First-principles data

Experiment gives HfC (Fm-3m) a bulk modulus of 241 GPa (298 K).
Q: What does DFT-PBE give for rock-salt HfC?
A: The K$_{0}$ is 241 GPa.

Q: What does DFT-PBE give for the lead calcium oxide PbCaO$_{2}$ (space group Pmma)?
A: The K$_{0}$ is 44 GPa.

Task: estimate the PET-OMat-S (machine-learned potential) result for the iron nickel boride Fe$_{3}$NiB$_{2}$ (space group Cmcm).
Answer: K$_{0}$ 231 GPa

Q: What does SevenNet-0 (machine-learned potential) give for NiPd$_{3}$ intermetallic (space group Pm-3m) (lattice fixed to that of Al$_{3}$Ni)?
A: The K$_{0}$ is 205 GPa.

When Ba (bcc, Im-3m) is measured, the bulk modulus is 9.6 GPa.
Task: estimate the DFT-r2SCAN result for Ba (space group I4/mmm).
Answer: K$_{0}$ 8 GPa

Task: estimate the SevenNet-l3i5 (machine-learned potential) result for ScLaLuAlO6 (space group R3).
Answer: K$_{0}$ 149 GPa

Task: estimate the PET-OMAD-S (machine-learned potential) result for the thallium tungsten chloride Tl$_{2}$WCl$_{6}$ (space group Fm-3m).
Answer: K$_{0}$ 20 GPa

Q: What does DFT (LDA) give for ZrTiCo2Bi2 (space group P-4m2)?
A: The K$_{0}$ is 144 GPa.

In experiments on Pd (Fm-3m), the bulk modulus is 189 GPa (isothermal).
Task: estimate the DFT-PBE result for face-centered cubic Pd.
Answer: K$_{0}$ 167 GPa

Q: What does DFT-PBEsol give for BaTaPO$_{2}$ (space group P4/mmm)?
A: The K$_{0}$ is 142 GPa.

Task: estimate the PBE+D3 result for the cesium lead fluoride Cs$_{2}$PbF$_{6}$ (space group Fm-3m).
Answer: K$_{0}$ 17 GPa

Task: estimate the DFT-PBE result for ordered Sc$_{0.5}$Ga$_{0.5}$N (space group P4/mmm) (pressure: 6 GPa).
Answer: K$_{0}$ 216 GPa

Q: What does MACE-MPA-0 (machine-learned potential) give for Nb6ZnSn (space group Pm-3)?
A: The K$_{0}$ is 114 GPa.

Q: What does PET-MAD-S 1.6 (machine-learned potential) give for In$_{2}$NP (space group P-4m2)?
A: The K$_{0}$ is 93 GPa.

Task: estimate the MACE-MPA-0+D3(BJ) (machine-learned potential) result for Li$_{2}$TaPO$_{6}$ (space group R-3).
Answer: K$_{0}$ 180 GPa

Task: estimate the SevenNet-0+D3(BJ) (machine-learned potential) result for ordered Mg$_{0.5}$Cd$_{0.5}$Se (space group R3m).
Answer: K$_{0}$ 49 GPa

Q: What does GFN1-xTB (tight binding) give for ordered Sn$_{0.625}$Ge$_{0.125}$Si$_{0.25}$ (space group Cm)?
A: The K$_{0}$ is 59 GPa.

Task: estimate the DFT-PBEsol result for B2 RhAl (space group Pm-3m).
Answer: K$_{0}$ 214 GPa

Experiment gives Cu (Fm-3m) a bulk modulus of 137.8 GPa.
Q: What does DFT (LDA) give for Cu (space group Fm-3m)?
A: The K$_{0}$ is 201 GPa.

Q: What does SevenNet-0 (machine-learned potential) give for the iridium platinum silicide IrPtSi$_{2}$ (space group Pmn2$_{1}$)?
A: The K$_{0}$ is 164 GPa.

Q: What does PBE+D3(BJ) give for In2SeS (space group P-6m2)?
A: The K$_{0}$ is 29 GPa.

Task: estimate the PET-OMat-S (machine-learned potential) result for the hafnium tungsten nitride HfWN$_{2}$ (space group P-3m1).
Answer: K$_{0}$ 309 GPa

Task: estimate the DFT-PBEsol result for AlNbO4 (space group I-4m2).
Answer: K$_{0}$ 185 GPa

Task: estimate the PET-OMat-S (machine-learned potential) result for ordered Hf$_{0.5}$Zr$_{0.5}$N (space group P-6m2).
Answer: K$_{0}$ 237 GPa

Q: What does DFT-PBE give for Ga$_{2}$Al$_{2}$SbAs$_{3}$ (space group R3m)?
A: The K$_{0}$ is 59 GPa.

Q: What does DFT-PBE give for ordered Cd$_{0.5}$Hg$_{0.5}$S (space group P-4m2)?
A: The K$_{0}$ is 51 GPa.

Task: estimate the PET-OMAD-S (machine-learned potential) result for ScLiSTe (space group Pmm2).
Answer: K$_{0}$ 53 GPa

Task: estimate the MACE-MPA-0 (machine-learned potential) result for InAl3Sb2As2 (space group Amm2).
Answer: K$_{0}$ 54 GPa

Q: What does DFT-PBEsol give for L12 PtFe$_{3}$?
A: The K$_{0}$ is 192 GPa.

Q: What does MACE-MPA-0 (machine-learned potential) give for the barium calcium hafnium oxide BaCaHf$_{2}$O$_{6}$ (space group P4/mmm)?
A: The K$_{0}$ is 164 GPa.

As measured, MgSiN2 (Pna21) has a bulk modulus of 184 GPa (powder).
Q: What does DFT-PBEsol give for chalcopyrite MgSiN$_{2}$?
A: The K$_{0}$ is 180 GPa.

Q: What does PET-MAD-S 1.6 (machine-learned potential) give for TaGeC$_{2}$ (space group P6$_{3}$mc)?
A: The K$_{0}$ is 173 GPa.